Computed values

With r2SCAN meta-GGA, we obtain for the La-Co-Ga compound LaCo₂Ga in #166 a La 5d PDOS per atom integrated over occupied states of 2.1, a centroid of the occupied La 5d PDOS (E_F = 0) of -2.12 eV, a La 4f PDOS per atom integrated over occupied states of 0.2, a centroid of the occupied La 4f PDOS (E_F = 0) of -1.74 eV, a Co 3d PDOS per atom integrated over occupied states of 7.8 and a centroid of the occupied Co 3d PDOS (E_F = 0) of -2.58 eV.
Calculations on ordered CrSI₀.₅Br₀.₅ in #25 with r2SCAN+rVV10 yield a spin splitting between the valence band edges of 0.15 eV and a spin splitting between the conduction band edges of 1.05 eV.
Calculations on Sr₂GaUO₆ (strontium gallium uranium oxide) in #14 with r2SCAN+U yield an average Bader volume per Sr atom of 16.3 Å3, an average Bader volume per Ga atom of 7.1 Å3, an average Bader volume per U atom of 14.7 Å3 and an average Bader volume per O atom of 13.5 Å3.
Experiment gives BaTb2PdO5 (P4/mbm) a volume of 14.06 Å³/atom (diffraction). With r2SCAN meta-GGA, we obtain for BaTb₂PdO₅ (barium terbium palladium oxide) in #127 a mean atomic volume of 14.0 A^3/atom.
With r2SCAN meta-GGA, we obtain for Ti8IrAl2 in Immm a theoretical band-gap energy of 0.00 eV.
Calculations on Sr₂Mn₃O₈ (strontium manganese oxide) in #12 with r2SCAN+U yield a hole effective mass m_h* at 4° from [100] of 2.8 m_0, a hole effective mass along b of 2.9 m_0 and a m* of holes at 4° from the normal to (001) of 12 m_0.
Calculations on the Mg-Ti-Pt compound MgTi₂Pt₃ in #65 with r2SCAN meta-GGA yield an unscreened plasma frequency of 2.53 eV, a Fermi velocity v_F (rms) of 2.65 ×10⁵ m/s, an electrical resistivity times electron MFP of 23.4 ×10⁻¹⁶ Ω m², an ω_p,min of 2.14 eV, a maximum Drude plasma frequency of 2.75 eV and a figure of merit ρλ along the optimal transport axis of 21.3 ×10⁻¹⁶ Ω m².
With r2SCAN+rVV10, we obtain for C₁₆H₁₅N₂O₃P in #2 an avg. Bader charge (C) of 0.07 e, an avg. Bader charge (H) of 0.16 e, an avg. Bader charge (P) of 3.68 e, an avg. Bader charge (O) of -1.52 e and an avg. Bader charge (N) of -1.34 e.
Calculations on Ni2(m-dobdc) (C₈H₂Ni₂O₆) with r2SCAN+rVV10 yield an E_form of -0.59 eV per atom.
With r2SCAN+rVV10, we obtain for ordered NaBr₀.₇₅Cl₀.₂₅ in #221 a ΔE(VB1–VB2) of 0.00 eV.
With r2SCAN meta-GGA, we obtain for Fe2CoIr3 in Cmmm a mean atomic volume of 13.2 A^3/atom.
Calculations on MnCoGe (manganese cobalt germanide) in #129 with r2SCAN meta-GGA yield an unscreened free-electron (Drude) plasma energy of 2.64 eV, a smallest eigenvalue of the unscreened plasma frequency tensor of 1.32 eV, a lowest plasmon frequency of 17.47 eV, a solar absorptance α_s (opaque) of 45 %, a visible transmittance T_vis at a film thickness of 10 nm of 21 % and a width of the hyperbolic frequency range of 0.00 eV.
Calculations on the Ti-Co-Bi compound Ti₆CoBi₂ in #189 with r2SCAN meta-GGA yield a Bi 6p PDOS per atom integrated over occupied states of 3.8 and a centroid of the occupied Bi 6p PDOS (E_F = 0) of -3.72 eV.
With r2SCAN meta-GGA, we obtain for Pd₁₃Se₂ (palladium selenide) in #2 a single-crystal elastic constant C11 of 213 GPa, a single-crystal elastic constant C12 of 136 GPa, a single-crystal elastic constant C13 of 134 GPa, a single-crystal elastic constant C22 of 185 GPa, a single-crystal elastic constant C23 of 129 GPa and a single-crystal elastic constant C33 of 132 GPa.
With r2SCAN meta-GGA, we obtain for Rb3Tl2O4 in C2/c a mean atomic volume of 23.0 A^3/atom.
With r2SCAN+U, we obtain for Ba4Fe2PtO10 in Cmce a theoretical band-gap energy of 0.42 eV.
Calculations on the Sr-Al compound Sr₇Al₁₀ in #166 with r2SCAN meta-GGA yield a wavelength of the dip in reflectivity of 460 nm and a reflectivity at the dip of 51 %.
With HSE06 hybrid DFT, we obtain for Cs2SrZnCl6 in Fm-3m a theoretical minimum direct band gap of 5.86 eV and a theoretical E_g (with SOC) of 5.84 eV.
With r2SCAN meta-GGA, we obtain for the Pd-Au-Al compound Pd₃Au₂Al₂ in #12 an avg. Bader charge (Pd) of -0.63 e, an avg. Bader charge (Au) of -1.01 e and an avg. Bader charge (Al) of 1.96 e.
Calculations on ScMn4Al8 in I4/mmm with r2SCAN meta-GGA yield a bulk modulus of 99 GPa.
Calculations on ScZr₂Ti₃N₆ (scandium zirconium titanium nitride) in #12 with r2SCAN meta-GGA yield a real permittivity ε′ at 633 nm of -8.2 and an Im(ε) at 633 nm of 2.8.
With r2SCAN meta-GGA, we obtain for the V-Fe-Al compound V₂Fe₃Al₃ in #71 a shear modulus of 92.5 GPa, an elastic modulus (E) of 222 GPa, a Poisson's ratio ν of 0.20, a calculated density of 5.67 g cm⁻³, a bulk modulus of 123 GPa and a universal anisotropy index A^U of 0.85.
With r2SCAN+U, we obtain for BiCoSnO₅ (bismuth cobalt tin oxide) in #15 a mean atomic volume of 13.3 A^3/atom.
With r2SCAN+rVV10, we obtain for KAg₂ReBr₈ (potassium silver rhenium bromide) in #2 a K 3p PDOS per atom integrated over occupied states of 6.0, a K 3p-band center vs. VBM (occupied states) of -12.94 eV, an Ag 4d PDOS per atom integrated over occupied states of 9.8, an Ag 4d-band center vs. VBM (occupied states) of -2.78 eV, a Re 5d PDOS per atom integrated over occupied states of 5.2 and a Re 5d-band center vs. VBM (occupied states) of -2.97 eV.